First-principles data

formula & space group & observed & theory & volume [A^3/atom] \\
\hline
Cs2Se3 & Cmc21 & volume = 37.86 Å³/atom (diffraction) & MACE-MPA-0 (machine-learned potential) & 41.4 \\
HfSn2Se6 & C2/m & - & PET-OMat-S+D3(BJ) (machine-learned potential) & 25.4 \\
TeO2 & P2_12_12_1, no. 19 & volume = 15.23 Å³/atom (diffraction) & MACE-MPA-0 (machine-learned potential) & 17.0 \\
Mn2FeCo5 & I4/mmm & - & GGA-PBEsol & 11.1 \\
KN3 & C2/m, no. 12 & KN3 (I4/mcm): volume = 16.62 Å³/atom (diffraction) & GGA-PBEsol & 20.2 \\
PdTeSe & P3m1, no. 156 & - & GGA-PBEsol & 21.3 \\
Ca2PbO4 & Pbam, no. 55 & volume = 13.73 Å³/atom (diffraction) & r2SCAN+rVV10 & 13.7 \\
TaVN2 & Pmm2, no. 25 & - & GGA-PBE & 9.9 \\
Ba2N & R-3m, no. 166 & volume = 35.03 Å³/atom (293 K, diffraction) & GGA-PBEsol & 33.6 \\
InAl3 & Cmmm, no. 65 & - & PET-OMat-S (machine-learned potential) & 19.3 \\
sulvanite Cu3VS4 & P-43m & volume = 19.59 Å³/atom (diffraction) & LAK & 20.6 \\
SnGe2C3 & Imm2, no. 44 & - & GGA-PBEsol & 13.1 \\
Cd2HgS2Se & P3m1, no. 156 & - & PET-OMAD-S (machine-learned potential) & 26.0 \\
Cs2AgInClF5 & I4mm, no. 107 & - & PET-MAD-S 1.6 (machine-learned potential) & 20.8 \\
NbS & P-6m2 & volume = 15.55 Å³/atom (diffraction) & optB88-vdW & 16.0 \\
InAlS3 & R-3, no. 148 & - & GGA-PBE & 20.1 \\
Hg2P3Cl & C2/c & - & PET-OMat-S+D3(BJ) (machine-learned potential) & 21.8 \\
W3MoO12 & P4/mmm, no. 123 & - & MACE-MPA-0 (machine-learned potential) & 14.4 \\
MgHgZnTe3 & P3m1 & - & GGA-PBE & 34.0 \\
GeSiO4 & Cc & - & GGA-PBE & 16.1 \\
tetragonal SrTiO3 & I4/mcm & volume = 11.84 Å³/atom (diffraction) & r²SCAN & 12.0 \\
AgCoO2 & R-3m, no. 166 & - & GGA-PBEsol & 10.7 \\
GaSb & I-4m2, no. 119 & - & PET-OMat-S (machine-learned potential) & 24.2 \\
TiNiGe & Pnma, no. 62 & - & MACE-MPA-0 (machine-learned potential) & 14.1 \\